MoWS₂Te₂ [#6], 2D sheet, 2-layer-thick film; PBE+D3(BJ); work function: 4.77 eV
Ge2SSe [P21/m], sheet, 3 layers; DFT-LDA; ionization potential: 4.94 eV [observed: Ge2SSe (alloy, Pnma): ionisation energy = 5.6 eV (XPS)]